PuCoC2 (Amm2), (010) surface, 4.5 Å film by DFT (PBEsol) -> E_surf 2.53 J/m²
B1 PuSb(001) surface, slab thickness = 12.3 Å by r2SCAN meta-GGA (remark: doubtful: the cell isn't fully relaxed) -> E_surf 0.54 J/m²
Sc3Rh2Ag(110) surface (P4/mmm), slab thickness = 9.0 Å by DFT (PBEsol) -> electronic density of states near the Fermi level (within about 0.2 eV) 0.662 states/eV per atom
Hf3Te (P1), neutral Hf-on-Te antisite, 32-atom cell, Hf-rich by PET-OMat-S (machine-learned potential) -> ΔEf 0.64 eV
InSb2S4Cl (C2/m) by r2SCAN+D3(BJ) -> mass per unit volume 4.474 g/cm³, average distance from each atom to its closest neighbor 2.535 Å, lattice parameter a 19.88 Å, length of lattice vector b 3.845 Å, c-axis length 11.51 Å, angle β between the conventional lattice vectors a and c 118.3 degrees [expt.: a = 19.877, b = 3.852, c = 11.484 Å (293 K, X-ray diffraction, on the paper's own axes)]
AgTaSeS2 (Cmcm) by r2SCAN meta-GGA -> mean interatomic distance between selenium and its 4 nearest neighbouring atoms 2.575 Å
SrSnGeO5 (C2/c), Sb_{Sn} center, 1 out of 4 by r2SCAN-L (remark: doubtful: it includes the strain energy of another functional's geometry) -> energy of substitution 2.03 eV
TiRhAs (Pnma), Hf substituting for Ti, 1 in 8 by r2SCAN meta-GGA -> lattice parameter a 6.391 Å, length of lattice vector b 3.824 Å, c-axis length 7.417 Å, avg. dopant–NN distance (15 neighbors) 2.993 Å, per-atom volume change ΔV/V0 1.105 %
Ca2In2S5 (P-3m1), free-standing 2D crystal, thickness of 2 layers by rVV10 -> ionization energy 5.79 eV
Rh5NiIn6(001) surface (P2/m), slab thickness = 6.8 Å by r2SCAN+rVV10 -> electronic density of states near the Fermi level (within about 0.2 eV) 0.416 states/eV per atom
VW2CN2 (P-6m2) by r2SCAN meta-GGA -> electronic density of states near the Fermi level (within about 0.4 eV) 0.359 states/eV per atom
FeCo7Ni2 (P-1), Ru_{Co} center (next to 9 Co, 1 Fe and 2 Ni), 1 out of 21 by DFT (PBEsol) -> energy of substitution 0.67 eV
Sr2Sc2O5(001) surface (C2/m), slab thickness = 11.1 Å by HISS -> calculated Eg 5.25 eV
Zn6S5Te(100) surface (C2), slab thickness = 5.8 Å by r2SCAN+D3(BJ)-ATM -> electron affinity χ 3.46 eV
SrV2O6 (C2/m), Ag_{Sr} center, 1 out of 6 by r2SCAN+D3(BJ) (remark: doubtful: it includes the strain energy of another functional's geometry) -> energy of substitution 7.52 eV
CoPt3Ni2 (Cmmm) by EAM (force field) -> lowest ω_opt(Γ) (< 0 if imaginary) 71.96 cm^-1